DFT results

Within DFT (PBE), monoclinic cobalt diantimonide (-0.5% uniaxial strain along [100]) is found to have a volume of 20.4 Å^3/atom.
hexagonal C2S (Ca2SiO4) (space group P63mc) was studied in HSE06@PBE, where its calculated electronic band gap equals 4.93 eV.
tetragonal Cu2Co (space group I4/mmm) (-1% biaxial strain in the (110) plane) was studied in DFT (PBEsol), where its mean density of states in a window of roughly ±0.2 eV centred on EF equals 0.823 states/eV per atom, its average band velocity magnitude at EF equals 3.551 10⁵ m/s, its degree of spin polarisation around EF equals -61.74 %, its largest atomic spin magnetic moment equals 1.586 Bohr magnetons, its elastic strain energy equals 1.417 meV per atom and its ⟨σ∥⟩ (tension positive) equals -1.634 GPa.
trigonal Mo4Se3Te5 (space group P3m1) (+2.25% shear strain between [1-100] and [0001]) was studied in rev-vdW-DF2, where its elastic strain energy equals 0.683 meV per atom and its τ_shear equals 0.336 GPa.
YSc2N3 (space group Immm) was studied in PBE0, where its calculated electronic band gap equals 1.65 eV.
Within DFT (PBE), trigonal BiNa3SbCl9 (space group P3m1) is found to have an electron band mass of 0.89 m_0.
Within r2SCAN meta-GGA, tetragonal SnZrTe (space group P4/nmm) (remark: doubtful) is found to have a mean density of states in a window of roughly ±0.2 eV centred on EF of 0.205 states/eV per atom.
cubic SnRbCsI6 (space group F-43m) was studied in DFT (PBE) (remark: doubtful: the gap is so narrow that the bands may be crossed or inverted), where its calculated electronic band gap equals 0.14 eV.
Within DFT-LDA, orthorhombic Ni3FeB2 (space group Fmm2) (remark: not the ground state) is found to have a net magnetization of 0.25 μB per atom.
Within PET-OMat-S (machine-learned potential), hexagonal Ru3LaSi2 (space group P6/mmm) (remark: doubtful: it relaxed to a cell whose proportions differ from the given one's by over 8%) is found to have a volume of 16.9 Å^3/atom. Experimentally, Ru3LaSi2 (P63/m) has a volume of 16.55 Å³/atom (diffraction).
trigonal CuAgCl2 (space group P3m1) (+2.4% biaxial strain in the (0001) plane) was studied in AM05, where its volume equals 23.0 Å^3/atom.
Within PET-OMAD-S (machine-learned potential), tetragonal AlTiBi2O6 (space group P4/mmm) (at 1.5 GPa) is found to have a volume of 11.3 Å^3/atom.